When LuScTe2 (P-3m1) is calculated with r2SCAN+rVV10, the elastic shear modulus is 36 GPa and the E-modulus is 91 GPa.
When CuAuAl2O4 (P-6m2) is calculated with r2SCAN+U, the volume is 11 Å³ per atom.
We ran r2SCAN+U on Cu2CdO4 (I4_1/a) and found that its calculated VBM–CBM gap is 0.6 eV.
We ran r²SCAN on ZnSc8Ti9N18 (P-31m) and found that its bulk elastic modulus is 251 GPa.
We ran r²SCAN on MgRhIn (Fdd2) and found that its electrical resistivity of a square nanowire 8 nm wide at 300 K (r2SCAN, with any SOC correction) is 46.5 μΩ cm, its Drude transport lifetime τtr at T = 300 K is 22.1 fs, its Ziman resistivity ρe-ph at T = 77 K (r²SCAN plus SOC correction, if any) is 4.14 μΩ cm, its Drude plasma frequency calculated with r2SCAN is 3.09 eV, its (1/ρ)(dρ/dT) of the phonon-limited resistivity at 300 K in r2SCAN with any SOC correction is 0.356 % per K and its r2SCAN electrical resistivity anisotropy ratio (max/min, including any SOC correction) is 2.17.
We ran G₀W₀@r2SCAN on zinc diarsenide (Pna2_1) (start: r²SCAN) and found that its smallest vertical quasi-particle gap at the G₀W₀ level with an r²SCAN reference is 1.96 eV and its minimum direct gap minus fundamental gap from G0W0 on top of r2SCAN is 0.18 eV. Experimentally, ZnAs2 (P21/c) has a band gap of 0.92 eV.
When Sn2O (R-3m) is calculated with r²SCAN, the density ρ is 4.41 g/cc, the E_hull (compound itself excluded from the hull) is 390 meV atom⁻¹, the cohesive energy is 3.67 eV/atom and the D(EF) is 0.07 per eV per atom.
When Li2Ca3Mg4C6P5 (R3m) is calculated with r²SCAN, the elastic shear modulus is 54 GPa and the E-modulus is 131 GPa.
We ran GGA-PBEsol on Ta3Be2GaC (Fd-3m) and found that its volume is 13 Å³ per atom.
We ran r2SCAN+rVV10 on As2Se5 (Ama2) and found that its bulk elastic modulus is 13 GPa.
When calcium telluride (P6_3/mmc) is calculated with r²SCAN, the density ρ is 3.49 g/cc, the E_hull (compound itself excluded from the hull) is 142 meV atom⁻¹ and the cohesive energy is 3.96 eV/atom. As measured, CaTe (B1, Fm-3m) has a density of 4.33 g/cm³. As measured, CaTe (Fm-3m) has a cohesive energy of 662 kJ/mol (heats of formation).
We ran r²SCAN on tungsten(VI) oxide (I23) and found that its total magnetic moment per atom is 0.0 μ_B/atom.
We ran GGA-PBEsol on osmium disilicide (C2/m) and found that its ΔHf is -0.5 eV/atom. Experiment gives OsSi2 (Cmce) a formation enthalpy of -24.6 kcal/mol (298 K).
When ZnAlBS4 (I-4) is calculated with r²SCAN, the volume is 19 Å³ per atom.
When LiRuP (P4/nmm) is calculated with GGA-PBEsol, the volume is 15 Å³ per atom.
We ran r2SCANh, of the electrons alone, at long wavelengths on magnesium tungstate (C2/m) and found that its birefringence δ is 0.299 and its refractive index n is 1.929. In experiments on MgWO4 (P2/c), the refractive index is 2.016 (at 1064 nm, middle principal value, prisms).
We ran r²SCAN on a (101)-oriented surface of Sr3CaY2MgSn5O18 (P2_1/m) and found that its surface energy σ is 1.3 J m⁻².
When a (001)-oriented surface of BaCu3AuTe2 (P4/nmm) is calculated with GGA-PBEsol, the surface energy σ is 0.5 J m⁻².
When InGa7Se11 (P1) (temperature: 300) is calculated with r2SCAN+rVV10, the phonon thermal conductivity along the c axis at 300 K from r2SCAN Boltzmann transport calculations is 1.25 W m⁻¹ K⁻¹.
We ran vdW-DF-cx on Re2SeS3 (P-1) and found that its density ρ is 8.06 g/cc and its E_hull (compound itself excluded from the hull) is 14 meV atom⁻¹.
When BiNb3S6 (P6_322) is calculated with r²SCAN, the total magnetic moment per atom is 0.0 μ_B/atom.
When the (100) surface of Ni6PtO8 (Fm-3m) is calculated with r2SCAN+U, the surface energy σ is 1.3 J m⁻².
When Zn3Si2O7 (P2_1) is calculated with r²SCAN, the calculated direct gap Eg^dir is 3.58 eV.
We ran GGA-PBEsol on LaTe3 (Cmcm) and found that its electron-phonon resistivity at 300 K along the direction of highest conductivity is 20.74 μΩ cm, its ρ_max/ρ_min over crystal directions is 63.83, its Ziman resistivity ρe-ph at T = 77 K is 6.94 μΩ cm, its phonon-limited (1/ρ)(dρ/dT) at T = 300 K is 0.341 % per K, its Drude transport lifetime τtr at T = 300 K is 4.8 fs and its unscreened plasma energy ħω_p calculated with the PBEsol functional is 5.63 eV.
When Cu2Hg2Cd2In2SnS9 (P1) is calculated with r2SCAN+rVV10, an upper bound, the ferroelectric double-well depth is 31.8 meV atom⁻¹ and the polarisation switching energy barrier Eb is 88.7 meV atom⁻¹.
When V2O3F (P4/m) is calculated with r2SCAN+U, the density ρ is 3.66 g/cc and the E_hull (compound itself excluded from the hull) is 53 meV atom⁻¹. When V2O3F (rutile, P42/mnm) is measured, the density is 4.57 g/cm³ (X-ray density, X-ray cell).
We ran Boltzmann equation in r2SCAN+U on CaThV2O8 (I-4m2) and found that its relative contribution of phonon coherences to the lattice thermal conductivity at 300 K (BTE, r2SCAN+U) is 4.71 %, its κL,max/κL,min at 300 K from the r²SCAN+U phonon BTE is 1.24, its r2SCAN+U BTE phonon thermal conductivity κph in the direction of poorest heat conduction at 300 K is 5.72 W m⁻¹ K⁻¹, its mode-averaged phonon linewidth normalized by frequency at 300 K in r2SCAN with a Hubbard U correction is 2.3 % and its average κ_lat (r2SCAN+U, 300 K) is 6.18 W m⁻¹ K⁻¹.
We ran r2SCAN+U on Ra2SrMoO6 (C2/m) and found that its volume is 16 Å³ per atom.
When LiBa2AlS4 (P21/m) is calculated with time-dependent r2SCAN, the main peak position of the TDDFT energy-loss function is 23.0 eV.
When MgNi4H4 (I4/m) is calculated with GGA-PBEsol, the ΔHf is -0.2 eV/atom.
When cubic inverse perovskite Ca3GeO (temperature: 300, doping: 18) is calculated with a constant relaxation time in r2SCAN with spin-orbit coupling, the Seebeck coefficient at 300 K and an electron concentration of 10¹⁸ cm⁻³ in the constant relaxation time approximation is -316 μV K⁻¹ and the thermoelectric power from the band structure alone at a hole density of 10¹⁸ cm⁻³ and 300 K is 282 μV K⁻¹.
We ran r²SCAN on Mn4Co8ZnGaSn2 (P4/mmm) and found that its volume is 12 Å³ per atom.